First-principles data

| crystal | space group | functional | V/N [Å³/atom] | experiment |
|---|---|---|---|---|
| CuSrF4 | I4/mcm | r2SCAN+U+rVV10 | 13.9 | volume 14.16 Å³/atom (diffraction) |
| AgErTe2 | P-421m | HSE | 29.2 | - |